Computed values

[LAK] Ni₃V₂O₈ (Cmce, orthorhombic): isotropic shear modulus = 68.6 GPa, isotropic Young's modulus = 177 GPa, isotropic Poisson's ratio = 0.289, elastic constant C11 = 223 GPa, elastic constant C12 = 94.1 GPa, elastic constant C13 = 90.6 GPa
[r²SCAN0] half-Heusler TiNiSn: isotropic shear modulus = 83.7 GPa, isotropic Young's modulus = 212 GPa, isotropic Poisson's ratio = 0.265, elastic constant C11 = 268 GPa, elastic constant C12 = 91.5 GPa, elastic constant C13 = 91.5 GPa; vs measured: shear modulus 67.5 GPa (half-Heusler, isotropic polycrystal, printed as c44, RUS), Young's modulus 171.6 GPa (half-Heusler, polycrystal, RUS), Poisson's ratio 0.271 (half-Heusler, polycrystal, RUS)
[r²SCAN+rVV10] α-La: isotropic shear modulus = 13.4 GPa, isotropic Young's modulus = 33.7 GPa, isotropic Poisson's ratio = 0.260, elastic constant C11 = 42.8 GPa, elastic constant C12 = 18.4 GPa, elastic constant C13 = 9.9 GPa; vs measured: shear modulus 14.7 GPa (low reliability), Young's modulus 38 GPa (dhcp), Poisson's ratio 0.28 (dhcp, 300 K)
[HSEsol] hcp Gd (P6₃/mmc, hexagonal): isotropic shear modulus = 28.3 GPa, isotropic Young's modulus = 68.6 GPa, isotropic Poisson's ratio = 0.212, elastic constant C11 = 80.9 GPa, elastic constant C12 = 25.4 GPa, elastic constant C13 = 16.2 GPa; vs measured: shear modulus 22.3 GPa (hcp, 293 K), Young's modulus 56.2 GPa (hcp, 293 K), Poisson's ratio 0.254 (hcp), C11 67.83 GPa (quoted from Palmer), C12 25.3 GPa (295 K, measured values compiled by Hearmon), C13 20.7 GPa (single crystal)